K2MgSnS4 (space group I-42m) by r2SCAN+D3(BJ)-ATM -> m_e* 0.46 m_e
TaCuAl (space group P4/nmm) by DFT (PBEsol) -> ρλ figure of merit for basal-plane transport 9.348 10⁻¹⁶ Ω m², out-of-plane (c-axis) ρλ product 23.72 10⁻¹⁶ Ω m², VRH Poisson's ratio 0.364
FeGa2Si (space group P6_3/mmc), -2.4% equibiaxial strain in (0001) by WC -> mean density of states in a window of roughly ±0.2 eV centred on E_F 0.422 states/eV per atom, strain-induced change in total energy 18.09 meV per atom, average in-plane stress (tensile positive) -9.332 GPa
YAuSi (space group P63mc) by DFT (PBEsol) -> mass density 8.714 g/cc, average nearest-neighbour interatomic distance 2.653 Å, lattice parameter a 4.256 Å, unit cell dimension c 7.628 Å, mean distance d_avg of the 12 nearest atoms from the Y site 3.112 Å; vs observed: a = 4.288 Å (single crystal, single-crystal diffractometry)
W2Co3Al (space group Cmmm), -1.2% equibiaxial strain in (001) by DFT (r2SCAN) (remark: without LO-TO splitting) -> maximum zone-center phonon frequency (no LO-TO splitting) 454 cm-1
SrYGa4 (space group I-4m2) by hybrid DFT (HSE06) -> mean atomic volume 23.0 A^3/atom
Rb3YCl6 (space group R-3) by HISS -> incompressibility 14 GPa
BaLaNi2P2 (space group P-3m1), on the lattice of BaLaNi2As2 by DFT (PBEsol) -> mean density of states in a window of roughly ±0.2 eV centred on E_F 0.484 states/eV per atom
LiNbO3-type LiTaO3 by DFT (PBEsol) (remark: doubtful: two programs disagree under PBEsol) -> ε_s 40.7; vs observed: static permittivity 47 (298 K)
ordered Mg0.75Hg0.25O (space group P3m1) by DFT (PBEsol) -> c11 152.0 GPa, c12 88.02 GPa, c13 79.59 GPa, c33 210.6 GPa
CdAlSbSe (space group R3m) by GW (G0W0@HSE06) -> calculated minimum vertical band gap 1.585 eV
HfAg2Au (space group I4/mmm) by DFT (PBEsol) -> mean density of states in a window of roughly ±0.2 eV centred on E_F 0.523 states/eV per atom, average v_F 4.696 10⁵ m/s, G_Hill 44.48 GPa, polycrystalline Young's modulus (Hill) 121.3 GPa, c11 186.7 GPa, c12 142.9 GPa
Sc5Co4Ni (space group P4/mmm), under uniaxial strain of +2.4% in the [100] direction, other dimensions fixed by SevenNet-l3i5 (machine-learned potential) (remark: without LO-TO splitting) -> maximum zone-center phonon frequency (no LO-TO splitting) 282 cm-1
YAlF6 (space group Fm-3m) by AM05 (remark: doubtful: it includes the strain energy of another functional's geometry) -> formation energy -3.80 eV/atom
TiRu (space group P4/mmm) by DFT (PBEsol) -> electron-phonon resistivity at 300 K 5.1 μΩ cm
PdAg3 (space group P63/mmc) by LDA (VWN) (remark: doubtful: it includes the strain energy of another functional's geometry) -> relative energy vs. the Pm-3m polymorph 7.51 meV per atom